Simulation summary

According to GGA-PBE, NbWS2Se2 [No. 6] (remark: doubtful: it includes the strain energy of another functional's geometry) has an enthalpy of formation of -0.79 eV per atom.

At the B3PW91 level, SiGe [No. 44] (+1% equibiaxial strain in (001)) shows a calculated direct band gap of 1.139 eV.

At the GGA-PBEsol level, a freestanding sheet of AgBiPCl (+2% in-plane biaxial strain) shows a min. optical phonon freq. at Γ (imag. as negative) of 36.16 1/cm.

According to GGA-PBEsol, LaRh2Ge2 [No. 139] has an enthalpy of formation of -0.93 eV per atom.

According to PBE+U, EuAl2Se4 [No. 66] has a highest spin magnetic moment among all atomic sites of 6.740 μ_B.

At the optB88-vdW level, MoReS4 [No. 187] (external pressure of 2 GPa) shows a D(E) averaged from about 0.2 eV below to about 0.2 eV above EF of 0.522 states/eV per atom.

According to GGA-PBEsol, MgCdTe2 [No. 122] has an enthalpy of formation of -0.59 eV per atom.

Experimentally, BaZrO3 (cubic, Pm-3m) has a density of 6.26 g/cm³ (theoretical density). According to GGA-PBEsol, barium zirconium oxide (BaZrO3) [No. 140] has a crystal density of 6.296 g cm⁻³, a mean distance to the closest neighbouring atom of 2.240 angstrom, an a-axis length of 5.899 angstrom, a lattice constant c of 8.384 angstrom and an avg. 1NN shell distance (Ba site) of 2.896 angstrom.

According to PET-OMAD-S (machine-learned potential), InGaAlN3 [No. 44] has an average volume per atom of 12.3 Å³/atom.

According to GGA-PBEsol, Sr2ZrTiO6 [No. 87] (-1.5% equibiaxial strain in (110)) has a calculated direct band gap of 2.743 eV.

At the GGA-PBE level, CuPt-ordered In2PAs (uniaxially strained by +0.5% along [0001]) shows an a-axis length of 4.279 angstrom, a lattice constant c of 21.12 angstrom, a crystal density of 4.991 g cm⁻³, a mean distance to the closest neighbouring atom of 2.606 angstrom, a shortest P–neighbor distance in the first coordination shell of 2.586 angstrom and a maximum first-shell bond length around phosphorus of 2.606 angstrom.

According to r²SCAN, calcite-type strontium carbonate [No. 167] (uniaxially strained by -1.5% along [1-100]) has an electron band mass of 0.70 m_0.

At the GGA-PBEsol level, TaSb2PO10 [No. 38] (remark: doubtful) shows a mh* (harmonic average over directions) of 4.059 m_0.

At the GGA-PBE level, Sn2Si4C5Ge [No. 6] (uniaxially strained by -0.5% along [100]) shows an average volume per atom of 13.8 Å³/atom.

According to optB88-vdW, Sr2BiTaO6 [No. 148] (ε_biax = +3% in the (0001) plane, all other strains zero) has a calculated direct band gap of 2.427 eV.

According to GGA-PBEsol, TiZr2Ta5Si4 [No. 35] (uniaxially strained by -2% along [010]) has an average volume per atom of 16.2 Å³/atom.

According to PET-OMat-S (machine-learned potential), alpha-lithium metagallate [No. 166] (uniaxially strained by -1% along [0001]) has a strain-induced change in total energy of 0.633 meV per atom and a uniaxial tensile stress (negative in compression) of -2.175 GPa.

According to PET-OMat-S (machine-learned potential), V3MoO6 [No. 146] (uniaxially strained by +2.4% along [0001]) (remark: doubtful: it relaxed to a cell whose proportions differ from the given one's by over 8%) has a strain-induced change in total energy of 3.261 meV per atom and a uniaxial tensile stress (negative in compression) of 4.012 GPa.

At the GGA-PBE level, NbSiC2 [P3m1] (remark: doubtful: it includes the strain energy of another functional's geometry) shows an enthalpy of formation of 0.05 eV per atom.

At the GGA-PBE level, gamma′-TiCo3 (remark: without LO-TO splitting) shows a highest Γ-point phonon frequency of 283 1/cm.

Experimentally, GaAl3O6 (alloy, R-3c) has a band gap of 7.88 eV (film, XPS energy-loss onset). According to HSE06@PBE, GaAl3O6 [R3] (+1.5% biaxial strain in the (11-20) plane) has a calculated band-gap energy of 6.40 eV.

According to GGA-PBEsol, MgInAlO4 [No. 160] (external pressure of 3 GPa) has an average volume per atom of 11.0 Å³/atom.

According to r²SCAN, rock salt indium monoantimonide [No. 225] (+0.5% equibiaxial strain in (001)) has a min. optical phonon freq. at Γ (imag. as negative) of 94.60 1/cm.

According to GGA-PBEsol, Ru2Ir2Co [No. 160] has a D(E) averaged from about 0.2 eV below to about 0.2 eV above EF of 1.103 states/eV per atom, a spin polarisation near the Fermi level of -9.23 % and a highest spin magnetic moment among all atomic sites of 1.325 μ_B.